Simulation summary

Compound, Space group, Case, Theory, Remark, Result, experiment
AlTa₈TiC₆, P6̄m2, "(0001) biaxial strain, ε = -1.2%", PBEsol, -, magnetic moment 0.03 Bohr magnetons per atom, -
β-WB, -, [001] axis strained uniaxially by +1.5%, r2SCAN, -, theoretical bandgap energy 0.00 eV, "unstrained WB (β, orthorhombic Bf CrB-type, Cmcm): band gap 0 eV (metallic, no gap)"
Al2O3, R3m, -, PBEsol, -, total (electronic + ionic) dielectric constant 12.6, Al2O3 (alumina): static permittivity 9.9 (ceramic)
MgCuPBr, P4/mmm, -, PBE, -, atomic volume 18.9 Å^3/atom, -
Sn₂GeSiO₈, C2, -, HSE06@PBE, -, theoretical minimum direct band gap 4.365 eV, -
BaH₂GeO₄, I4̄2d, pressure: 6 GPa, r2SCAN, -, average electron effective mass 0.43 m_0, -
Ge₂Sb₂STe₄, Cm, -, SCAN, doubtful: it includes the strain energy of another functional's geometry, heat of formation -0.04 eV atom⁻¹, -
Mg3Al2O6, R3m, +1.6% biaxial strain in the (0001) plane, r²SCAN+D4, doubtful, harmonic average of the effective mass of holes over crystal directions 2.539 m_0, -
rhombohedral NbLiO₃, R3c, "-1.5% uniaxial deformation along [112̄0], cell otherwise fixed", r2SCAN, -, strain energy 1.584 meV per atom; uniaxial stress (tension positive) -3.241 GPa, -
ordered Mg₀.₅Zn₀.₅, R3̄m, -, r2SCAN, -, DOS within ~0.2 eV of E_F 0.365 states/eV per atom; average band velocity magnitude at E_F 11.99 10⁵ m/s, -
PbMgO₂, -, "sheet, +2% in-plane biaxial strain", PET-OMat-S (machine-learned potential), -, strain energy 9.074 meV per atom; avg. in-plane σ_2D (tension > 0) 5.104 N/m, -
In₃B₅C, Amm2, -, rSCAN, doubtful: it includes the strain energy of another functional's geometry, heat of formation 0.40 eV atom⁻¹, -
ordered Hf₀.₅Zr₀.₅S₂, -, "sheet, +3% in-plane biaxial strain", PBE, -, conduction band minimum below the vacuum level 5.10 eV, -
TaNbC, P3m1, +3% uniaxial strain along [0001], PBE, -, a-axis lattice constant 3.110 angstrom; c-axis lattice parameter 25.64 angstrom; mass per unit volume 11.05 g/cc; ⟨d_NN⟩ 2.203 angstrom; shortest Ta nearest-neighbour distance 2.198 angstrom; first-shell Ta bond distance (max.) 2.205 angstrom, -
rhombohedral perovskite NbKO₃, -, -, LDA, -, atomic volume 12.4 Å^3/atom, NbKO3 (P4mm): volume 12.98 Å³/atom (diffraction)
ordered VSi₀.₅Ge₀.₅, Pmmm, -, PW91, doubtful, average band velocity magnitude at E_F 4.001 10⁵ m/s, -
In₂Al₃P₃Sb₂, Cm, -, r2SCAN, doubtful: it includes the strain energy of another functional's geometry, heat of formation -0.39 eV atom⁻¹, -
GaYN₂, P3m1, -, PBE, doubtful, average high-frequency dielectric constant 7.528; directionally averaged long-wavelength refractive index 2.744, -
Ag₃Ca₃PAs₂, P6̄, -, PBEsol, -, bulk modulus K 73 GPa, -
Ga₂InP₃, P3m1, -, GFN1-xTB (tight binding), -, atomic volume 23.4 Å^3/atom, -
anatase-type ZrO₂, I4₁/amd, "(110) biaxial strain, ε = -1%", PBEsol, -, strain energy 1.647 meV per atom; mean in-plane normal stress in the tension-positive convention -1.697 GPa, -
K₂SeBr₆, Fm3̄m, [111] axis strained uniaxially by +2%, r2SCAN, doubtful, average electron effective mass 0.37 m_0, -
W₂SnO₈, Cmmm, -, PBE, -, atomic volume 12.0 Å^3/atom, -
MoHf₄W₃Si₈, Pm, -, LDA, -, heat of formation -0.44 eV atom⁻¹, -
La₂NCl₃, Ibam, -, HSE06@PBE, -, theoretical minimum direct band gap 4.697 eV, -
Al2S3, Cc, "-4.5% biaxial strain in the (001) plane, other dimensions held", PBE0@PBE, -, theoretical minimum direct band gap 4.580 eV, unstrained Al2S3 (P61): band gap 4.1 eV
ScTaB2, Pmn21, -, PBEsol, -, DOS within ~0.2 eV of E_F 0.514 states/eV per atom, -
YInB2N4, Cm, at 5 GPa, PBE, -, theoretical minimum direct band gap 0.684 eV, -
Sn₂Pd₃Ni₃, Pmm2, -, MACE-MPA-0 (machine-learned potential), -, heat of formation -0.28 eV atom⁻¹, -
InGa5Sc2N8, P-42m, -, MACE-MPA-0 (machine-learned potential), -, C44 76.86 GPa; Hill-averaged Poisson ratio 0.298; longitudinal acoustic velocity (polycrystalline average) 6.219 km/s; isotropic aggregate V_S 3.336 km/s; Debye temperature Θ_D from the average sound velocity 473.1 K, -
rock-salt AlSb, Fm-3m, -, WC, -, heat of formation 0.01 eV atom⁻¹, "AlSb (F-43m): formation enthalpy -50.4 kJ/mol, or -0.261 eV/atom (298 K)"
CdPb₂S₃, P3̄m1, -, MACE-MPA-0 (machine-learned potential), -, C44 27.00 GPa; Hill-averaged Poisson ratio 0.341; longitudinal acoustic velocity (polycrystalline average) 3.454 km/s; isotropic aggregate V_S 1.696 km/s; Debye temperature Θ_D from the average sound velocity 194.4 K, -